First-principles data

MACE-MPA-0 (machine-learned potential) predicts that fcc chromium(II) hydride (remark: not the ground state) has a B0 of 104 GPa.
DFT (r2SCAN) gives barium monoferrite (BaFe2S4) (biaxially strained by +2.4% in the (001) plane) a net magnetization of 0.00 μ_B/atom.
revPBE gives zinc-blende indium(III) arsenide (#216) a G_VRH of 25.23 GPa, a modulus of elasticity (Hill average) of 63.99 GPa, a C11 of 68.45 GPa, a C12 of 34.81 GPa, a C44 of 33.11 GPa and a Hill-averaged Poisson ratio of 0.268. When InAs (F-43m) is measured, the shear modulus is 29.5 GPa (isotropic average of measured elastic constants), the Young's modulus is 74 GPa, the C11 is 83.3 GPa (single crystal, 300 K), the C12 is 45.26 GPa (zincblende, 298 K, n-type, ultrasound), the C44 is 39.59 GPa (zinc blende, 300 K) and the Poisson's ratio is 0.282 (isotropic average of measured elastic constants).
PET-OMat-S (machine-learned potential) predicts that CsAlO2 (Fd-3m) has a volume per atom of 17.3 Å3/atom. In the lab, it shows a volume of 16.60 Å³/atom (diffraction).
DFT (PBE) predicts that ordered SrZr0.5Ti0.5O3 (#225) (biaxially strained by +2% in the (111) plane) has a calculated minimum direct band gap of 2.249 eV.
DFT-LDA predicts that Mg1 O3 Zn2 (#8) (biaxially strained by -1.5% in the (001) plane) has a d_max from Mg to its first coordination shell of 1.946 Å and a strain perpendicular to the (001) plane of 1.749 %.
DFT (PBEsol) predicts that a freestanding sheet of Ge1 S4 Sb2 (isotropic in-plane strain of +0.5%) (remark: doubtful) has an electron work function of 5.07 eV.
optB88-vdW predicts that C6 Si5 Sn1 (#156) (remark: doubtful: it includes the strain energy of another functional's geometry) has a formation energy of 0.01 eV atom⁻¹.
DFT (r2SCAN) predicts that hcp Rh (P63/mmc) (at 3 GPa) has a lowest ω_opt(Γ) (< 0 if imaginary) of 155.4 cm-1.
DFT (PBEsol) predicts that scandium orthotantalate (#65) (biaxially strained by +1.6% in the (001) plane) has a volume per atom of 12.1 Å3/atom.
HSEsol predicts that Hg5Se4Te (I-4m2) has a calculated band gap of 0.00 eV.
DFT (PBEsol) gives rock-salt TiN (Fm-3m) a C44 of 174.1 GPa, a Hill-averaged Poisson ratio of 0.223, a polycrystalline longitudinal sound velocity of 10.20 km/s, a vt (polycrystal) of 6.091 km/s and a Debye temperature from elastic constants of 954.7 K. In the lab, it shows a C44 of 163 GPa (cubic), a Poisson's ratio of 0.25, a longitudinal speed of sound of 9.4 km/s (Brillouin scattering), a transverse speed of sound of 5.72 km/s (Brillouin scattering) and a Debye temperature of 636 K (rock-salt (B1)).
PET-OMat-S (machine-learned potential) predicts that Al1 In1 N1 Sb1 (#156) (uniaxially strained by -1% along [0001]) has a volume per atom of 22.1 Å3/atom.
BLYP predicts that a sheet of BiTeI (+2% biaxial strain in its plane) (remark: doubtful) has an IP of 5.92 eV.
HSE06@PBE predicts that ferroelectric LiNbO3 (R3c) (+6.75% shear strain between [1-100] and [0001]) has a calculated band gap of 5.33 eV. Experiment gives unstrained LiNbO3 (R3c) a band gap of 4.19 eV (ultraviolet reflectivity).
DFT (PBE) predicts that O1 S1 Ta1 (#31) (at a pressure of 3 GPa) has a volume per atom of 15.3 Å3/atom.
DFT (PBEsol) gives NaLiSe (P4/nmm) a hole eff. mass (directional harmonic avg.) of 0.739 m0, a G_VRH of 18.87 GPa, a modulus of elasticity (Hill average) of 46.75 GPa, a C11 of 53.50 GPa and a C12 of 18.52 GPa.
SevenNet-l3i5+D3(BJ) (machine-learned potential) gives ordered Hf0.25Zr0.5Ti0.25O2 (#121) (uniaxially strained by +1.5% along [100]) a strain energy of 2.079 meV atom⁻¹ and an applied uniaxial stress (σ > 0 for tension) of 4.060 GPa.
DFT-LDA gives Al1 B5 N6 (#38) (at a pressure of 1.5 GPa) an electron effective mass m* of 0.54 m0.
rev-vdW-DF2 predicts that ordered Sn0.5Ge0.5Se (#31) (biaxially strained by -2.25% in the (010) plane) has a lattice constant a of 3.942 Å, a b lattice parameter of 11.40 Å, a c-axis length of 4.352 Å, a density ρ of 5.929 g/cm3, a mean NN distance of 2.694 Å and a minimum distance from Sn to its nearest neighbors of 2.798 Å.
DFT (PBEsol) gives C14 TiFe2 a net magnetization of 0.36 μ_B/atom.
SCAN gives Au1 Sb1 Sn8 (#21) ((001) in-plane biaxial strain of -2.4%, no out-of-plane cell relaxation) (remark: doubtful: the k-mesh, or the interpolation on it, may be too coarse) an electronic DOS in a window of about ±0.2 eV centered on the Fermi energy of 0.481 states/eV per atom.
DFT (r2SCAN) predicts that a freestanding sheet of Cr1 S8 Sn2 W1 (isotropic in-plane strain of +1.5%) (remark: doubtful: the average over energy may be far from the value at the Fermi level itself, and can even change the other way) has an electronic DOS in a window of about ±0.2 eV centered on the Fermi energy of 0.365 states/eV per atom.
DFT (PBEsol) predicts that B2 C1 Te1 (#156) has an electronic DOS in a window of about ±0.2 eV centered on the Fermi energy of 0.236 states/eV per atom and an average electron speed at the Fermi level of 6.192 10⁵ m/s.
HSE06+SOC gives w-indium(III) nitride a calculated minimum direct band gap of 0.670 eV. Experimentally, it has a band gap of 0.7 eV (photoluminescence).
DFT (r2SCAN) predicts that O8 Ru3 W1 (#10) (biaxially strained by +4.5% in the (001) plane) has a d_max from O to its first coordination shell of 2.092 Å and a strain perpendicular to the (001) plane of -6.763 %.
revTPSS predicts that ordered CaHf0.5Zr0.5O3 (#123) has an electron effective mass m* of 0.50 m0.
PBE+D3(BJ) gives inverse perovskite Sr3PbO a G_VRH of 36.38 GPa, a modulus of elasticity (Hill average) of 85.01 GPa, a C11 of 85.98 GPa, a C12 of 21.10 GPa, a C44 of 39.27 GPa and a Hill-averaged Poisson ratio of 0.168.
SevenNet-0 (machine-learned potential) gives ordered HgS0.5Se0.5 (#156) (biaxially strained by +3% in the (0001) plane) a strain energy of 10.50 meV atom⁻¹ and an average of the two in-plane principal stresses (tension taken as positive) of 1.881 GPa.
DFT (PBE) predicts that a freestanding sheet of scandium sesquitelluride (uniaxial strain εxx = -1%, x ∥ shortest lattice vector) has a lowest ω_opt(Γ) (< 0 if imaginary) of 44.69 cm-1.
DFT (PBEsol) predicts that dicalcium iron hexahydride (#225) has a calculated minimum direct band gap of 1.349 eV.
DFT (PBE) predicts that HfRu2IrO8 (Pmmm) has a lattice constant a of 3.170 Å, a b lattice parameter of 6.537 Å, a c-axis length of 6.556 Å, a density ρ of 8.568 g/cm3, a mean NN distance of 1.996 Å and a minimum distance from Ir to its nearest neighbors of 1.977 Å.